With GW (G0W0 from PBEsol), we obtain for Pb₂SnTiO₆ (lead tin titanium oxide) [Pmm2, #25] (+2.25% shear strain between [100] and [010]) a computed smallest direct gap of 3.256 eV.
Calculations on Al2Te3 [R3] (+4.5% shear strain between [1-100] and [0001]) with LDA yield a computed smallest direct gap of 0.712 eV. As measured, unstrained Al2Te3 (hexagonal, P63mc) has a band gap of 2.3 eV.
Calculations on Y2CdZrO6 [P21/c] (+1.5% uniaxial strain along [100]) with LDA yield a computed smallest direct gap of 1.882 eV.
With GW (G0W0 from PBE), we obtain for h-BN [P63/mmc] (+1.6% uniaxial strain along [11-20]) a computed smallest direct gap of 5.047 eV. In experiments on BN (hexagonal layered, P63/mmc), the smallest direct gap is 6.36 eV (film, 300 K, photocurrent excitation spectroscopy).
Calculations on Br₂N₂Sr₂Ti [I4/mmm, #139] (at 15 GPa) with HSE06 yield a computed smallest direct gap of 1.331 eV.
Calculations on BaZnSe₂ (barium zinc selenide) [P3m1, #156] (at 2 GPa) with HSE06@PBE yield a computed smallest direct gap of 1.902 eV.
With PBE0@PBE, we obtain for Cs2TeI6 [Fm-3m] a computed smallest direct gap of 2.813 eV.
With PBEsol, we obtain for MgZnO2 [P3m1] (+3% biaxial strain in the (11-20) plane, other dimensions held) a computed smallest direct gap of 1.487 eV. When MgZnO2 (alloy, P63mc) is measured, the band gap is 4.5 eV (film).
Calculations on CsLiZnF₄ (cesium lithium zinc fluoride) [P4/mmm, #123] (at 6 GPa) with HSE06@PBE yield a computed smallest direct gap of 7.873 eV.
Calculations on NbS2Cl2 [C2/m] (-2.4% uniaxial strain along [100]) with GW (G0W0 from PBE) yield a computed smallest direct gap of 2.555 eV.
Calculations on Ge3Si3N8 [R3] with PBEsol yield a computed smallest direct gap of 2.931 eV.
With HSEsol, we obtain for Cd₄SeTe₆Zn₃ [R3m, #160] a computed smallest direct gap of 1.170 eV.
With HSE06, we obtain for Pb₂HfZrO₆ (lead hafnium zirconium oxide) [I4mm, #107] a computed smallest direct gap of 3.716 eV.
Calculations on ZrSF2 [P4/mmm] with r2SCAN+SOC yield a computed smallest direct gap of 1.577 eV.
Calculations on B4 MgO (+1.6% uniaxial strain along [0001]) with HSE06@PBE yield a computed smallest direct gap of 5.116 eV. In experiments on unstrained MgO (Fm-3m), the band gap is 7.7 eV (approximate).
With GW (G0W0 from PBEsol), we obtain for Ga₃AlN₄ (gallium aluminum nitride) [P3m1, #156] (+1.6% uniaxial strain along [0001]) a computed smallest direct gap of 3.444 eV. As measured, Ga3AlN4 (alloy, P63mc) has a band gap of 3.95 eV (film, 106 nm, 300 K, spectroscopic ellipsometry).
With LAK, we obtain for Cd3SSeTe [Imm2] a computed smallest direct gap of 1.272 eV.
Calculations on BrCu-IV (+1.5% biaxial strain in the (001) plane) with r2SCAN+D3(BJ) yield a computed smallest direct gap of 1.329 eV. When unstrained BrCu (zincblende, F-43m) is measured, the band gap is 2.99 eV.
Calculations on GeN₄Sn₂ [P2₁/m, #11] (+5.4% shear strain between [100] and [010]) with r2SCANh yield a computed smallest direct gap of 1.737 eV.
With HSE06, we obtain for InAlAsSb [Pmm2] a computed smallest direct gap of 0.590 eV.
Calculations on spinel CdGa2O4 [Fd-3m] with PBE0@PBE yield a computed smallest direct gap of 3.801 eV. In the lab, CdGa2O4 (Fd-3m) shows a band gap of 3.5 eV (powder, diffuse reflectance).
Calculations on HfZrBr8 [P2] (on the lattice of HfZrCl8) with PBE yield a computed smallest direct gap of 2.527 eV.
With r²SCAN, we obtain for WS₂ (tungsten sulfide) [P6₃/mmc, #194] (-3% biaxial strain in the (0001) plane) a computed smallest direct gap of 2.349 eV. Experiment gives WS2 (P63/mmc) a smallest direct gap of 1.97 eV (roughly, as the A exciton's energy, at an unstated temperature, by spectroscopic ellipsometry, on exfoliated multilayer flakes).
With SCAN, we obtain for ZrTiO₄ (zirconium titanium oxide) [R3̄m, #166] a computed smallest direct gap of 2.312 eV. In experiments on ZrTiO4 (alloy, Pbcn), the band gap is 3.65 eV (diffuse reflectance at room temperature).
Calculations on Zn2SeTe [R3m] (+2.4% biaxial strain in the (0001) plane) with PBEsol yield a computed smallest direct gap of 0.481 eV. In the lab, unstrained ZnSe0.5Te0.5 (alloy, F-43m) shows a band gap of 2.12 eV.
Calculations on Ga2AlP2As [P3m1] with GW (G0W0 from PBE) yield a computed smallest direct gap of 1.700 eV.
With PBE, we obtain for a sheet of MoSeTe (+1% biaxial strain in its plane) a computed smallest direct gap of 1.312 eV.
With r2SCAN+D3(BJ), we obtain for a 2D sheet of MgCdCl₄ (magnesium cadmium chloride) a computed smallest direct gap of 5.111 eV.
With GW (G0W0 from LDA), we obtain for ClH [I4mm, #107] (at 4 GPa) a computed smallest direct gap of 8.208 eV.
Calculations on β-GaS (-2.25% biaxial strain in the (0001) plane) with HSE06@PBE yield a computed smallest direct gap of 3.148 eV. Experiment gives unstrained GaS (hexagonal, P63/mmc) a smallest direct gap of 3.05 eV.
With HSE06@PBE, we obtain for WN₂ (tungsten nitride) [P6₃/mmc, #194] a computed smallest direct gap of 2.316 eV.
Calculations on CdZn2S2Se [P3m1] (+1.2% biaxial strain in the (0001) plane) with HSE06@PBE yield a computed smallest direct gap of 1.665 eV.